Computed values

Crystal; Space group; System; observed; Theory; Remark; Result
zinc-blende CdS; F-43m; at 3 GPa; CdS (F-43m) at ambient pressure: volume = 24.81 Å³/atom (diffraction); PBE; -; volume 24.8 Å³/atom
rhombohedral Cd1 Cu1 O6 Sn2; R3; -; -; MACE-MPA-0 (machine-learned potential); without LO-TO splitting; maximum zone-center phonon frequency (no LO-TO splitting) 552 1/cm
orthorhombic Al3 Co1 Cu3; Imm2; +2.25% biaxial strain in the (100) plane; -; PBEsol; -; "length of lattice vector a 2.721 angstrom; lattice parameter b 3.498 angstrom; c 18.62 angstrom; ρ_calc 6.195 g/cc; average nearest-neighbour interatomic distance 2.501 angstrom; shortest Co–X distance (X in the first shell) 2.422 angstrom"
monoclinic Al1 Ga2 O6 Sc1; Cm; +4.5% biaxial strain in the (001) plane, other dimensions held; -; LDA; -; computed minimum direct band gap 2.752 eV
tetragonal Ag1 Ga1 Te2; P-421m; -; Ag1 Ga1 Te2 (chalcopyrite, I-42d): band gap = 1.32 eV (direct); r2SCAN; -; computed band-gap energy 0.00 eV
HfO2; Pca21; +1.6% uniaxial strain along [010]; -; PBEsol; -; "direction-averaged hole mass m_h (harmonic mean) 1.802 m0; strain energy per atom 2.772 meV/atom; uniaxial stress (+ tensile, − compressive) 5.364 GPa"
tetragonal Ge2 Hf1 O6 Zr1; P4/mmm; -; -; SevenNet-l3i5 (machine-learned potential); -; min. optical phonon freq. at Γ (imag. as negative) -287.6 1/cm
monoclinic Co2 Cr1 Cu1 O4; C2/m; -0.5% biaxial strain in the (001) plane; -; LDA; -; magnetization M 0.51 μB per atom
monoclinic SiO2 (silica); C2/c; -4.5% uniaxial strain along [010]; SiO2 (amorphous): electron mass = 0.5 m_e (film, tunnelling effective mass, thermally grown thin oxide, Fowler-Nordheim tunnelling); PBE+D3(BJ); -; electron band mass 0.53 m0
orthorhombic Hf1 N4 V1 Zr2; Pmm2; spins alternating (001) planes; -; PBE; -; volume 11.4 Å³/atom
monoclinic Cs2 F12 Fe3 Ti1; C2/m; -; -; r2SCAN; -; magnetization M 0.22 μB per atom
orthorhombic Re1 S8 Sn2 Ta1; Pmm2; -; -; PET-OMat-S (machine-learned potential); doubtful: it includes the strain energy of another functional's geometry; ΔH_f -0.33 eV atom⁻¹